PtCl3I (C2/m), -1.2% biaxial strain in the (001) plane
functional: HSE06+D3(BJ)
calculated bandgap energy: 1.32 eV

spinel CdGa2O4 (Fd-3m)
functional: HSE03
calculated bandgap energy: 3.17 eV
lab value: band gap 3.5 eV (powder, diffuse reflectance)

Bi2Sb2S2Te3Se (Cm)
functional: optB86b-vdW
calculated bandgap energy: 0.36 eV

Sc2PdAl6 (P-3m1), on the lattice of Y2PdAl6
functional: r2SCAN
calculated bandgap energy: 0.00 eV